DFT results

Q: What does DFT (PBEsol) give for MoWB4 (P-6m2) (2 + 2 superlattice)?
A: The formation energy per atom is -0.43 eV/atom.

Q: What does DFT (r2SCAN) give for Ni2Co4FeMn (P3m1, No. 156) (periodic 2/2 multilayer) (remark: doubtful: it includes the strain energy of another functional's geometry)?
A: The formation energy per atom is 0.09 eV/atom.

Q: What does DFT (PBEsol) give for C15 Co2Hf (Fd-3m, No. 227) (remark: doubtful: it includes the strain energy of another functional's geometry)?
A: The formation energy per atom is -0.39 eV/atom.
Measurements on Co2Hf (Fd-3m) find a formation enthalpy of -118 kJ/mol (by direct synthesis calorimetry).

Task: estimate the DFT (PBE) result for Hf2N (dihafnium nitride) (P42/mnm, No. 136).
Answer: formation energy per atom -1.25 eV/atom

Task: estimate the DFT (r2SCAN) result for ordered Zr0.5Ti0.5SiN2O (P1, No. 1) (periodic 1/1 multilayer).
Answer: formation energy per atom -1.97 eV/atom

Task: estimate the DFT (PBEsol) result for RuNiSi4 (P4/nmm, No. 129) (periodic 2/2 multilayer).
Answer: formation energy per atom -0.42 eV/atom

Q: What does MACE-MPA-0 (machine-learned potential) give for a 2D slab of CoTe2 (cobalt ditelluride) (remark: doubtful: it includes the strain energy of another functional's geometry)?
A: The formation energy per atom is -0.16 eV/atom.

Q: What does MACE-MPA-0 (machine-learned potential) give for In2Al2P2BiSb (Pm, No. 6) (periodic 3/3 multilayer)?
A: The formation energy per atom is -0.10 eV/atom.

Q: What does DFT (PBE) give for W4SeTe7 (Pm) (remark: doubtful: it includes the strain energy of another functional's geometry)?
A: The formation energy per atom is -0.13 eV/atom.

Task: estimate the r2SCAN+D3(BJ) result for ordered SnS0.75SeTe0.25 (P3m1, No. 156).
Answer: formation energy per atom -0.42 eV/atom

Q: What does MACE-MPA-0 (machine-learned potential) give for NiCoFe2B4 (Pm, No. 6) (periodic 2/2 multilayer)?
A: The formation energy per atom is -0.33 eV/atom.

Task: estimate the WC result for Si6GeCSn4 (Pc, No. 7) (periodic 2/2 multilayer) (remark: doubtful: it includes the strain energy of another functional's geometry).
Answer: formation energy per atom 0.21 eV/atom

Task: estimate the PET-MAD-S 1.6 (machine-learned potential) result for ordered Mo0.5W0.5B4 (Pmmn, No. 59) (periodic 2/2 multilayer).
Answer: formation energy per atom -0.19 eV/atom

Task: estimate the DFT (r2SCAN) result for Al2Pt2Co2NbTi (Pmmm, No. 47) (periodic 1/1 multilayer).
Answer: formation energy per atom -0.53 eV/atom

Task: estimate the PET-OMAD-S (machine-learned potential) result for TlPtMgSi (P63mc, No. 186).
Answer: formation energy per atom -0.33 eV/atom

Q: What does PET-OMat-S (machine-learned potential) give for a 2D slab of ZrSeTe (remark: doubtful: it includes the strain energy of another functional's geometry)?
A: The formation energy per atom is -1.11 eV/atom.

Task: estimate the DFT (PBEsol) result for ordered ThNBr0.5Cl0.5 (P4mm, No. 99) (periodic 1/1 multilayer).
Answer: formation energy per atom -2.15 eV/atom

Q: What does DFT (PBE) give for ordered Cd0.5Hg0.5Se0.5Te0.5 (Pmm2, No. 25) (remark: doubtful: it includes the strain energy of another functional's geometry)?
A: The formation energy per atom is -0.36 eV/atom.

Task: estimate the PET-OMat-S (machine-learned potential) result for NiCoMn (I4mm, No. 107).
Answer: formation energy per atom 0.04 eV/atom

Task: estimate the SCAN result for Cu4PtNiCo2 (P4mm, No. 99) (periodic 1/1 multilayer) (remark: doubtful: it includes the strain energy of another functional's geometry).
Answer: formation energy per atom 0.00 eV/atom

Task: estimate the MACE-MPA-0 (machine-learned potential) result for ordered CuIn0.5Ga0.5O2 (P-3m1, No. 164) (periodic 1/1 multilayer).
Answer: formation energy per atom -1.33 eV/atom

Task: estimate the DFT (LDA) result for SnZrSe2S2 (Cm, No. 8) (periodic 1/1 multilayer) (remark: doubtful: it includes the strain energy of another functional's geometry).
Answer: formation energy per atom -0.90 eV/atom

Task: estimate the DFT (PBEsol) result for WTaN (P3m1, No. 156) (periodic 3/3 multilayer).
Answer: formation energy per atom -0.67 eV/atom

Q: What does SevenNet-l3i5 (machine-learned potential) give for ordered Na0.5Li0.5Ti2O3 (P-3m1, No. 164) (periodic 1/1 multilayer)?
A: The formation energy per atom is -2.50 eV/atom.

Q: What does PET-OMat-S (machine-learned potential) give for TaTiN (Cmmm, No. 65)?
A: The formation energy per atom is -1.12 eV/atom.

Task: estimate the r2SCAN+rVV10 result for Pd2SnPtTe4 (Pm) (1 + 1 superlattice) (remark: doubtful: it includes the strain energy of another functional's geometry).
Answer: formation energy per atom -0.25 eV/atom

Q: What does PET-MAD-S 1.6 (machine-learned potential) give for ordered Ga0.5Al0.5As (Cm, No. 8)?
A: The formation energy per atom is -0.53 eV/atom.

Task: estimate the rSCAN result for Mo2W2S4Se3Te (Pm) (1 + 1 superlattice) (remark: doubtful: it includes the strain energy of another functional's geometry).
Answer: formation energy per atom -0.75 eV/atom

Q: What does DFT (PBE) give for VMgP2 (P63/mmc, No. 194)?
A: The formation energy per atom is -0.52 eV/atom.

Task: estimate the MACE-MPA-0 (machine-learned potential) result for CuGeO2 (P3m1).
Answer: formation energy per atom -0.81 eV/atom

Q: What does RPBE give for ordered Rb0.5Na0.5HO (Pm, No. 6)?
A: The formation energy per atom is -1.27 eV/atom.

Q: What does DFT (LDA) give for a 2D slab of SnS2 (stannic sulfide) (remark: doubtful: it includes the strain energy of another functional's geometry)?
A: The formation energy per atom is -0.46 eV/atom.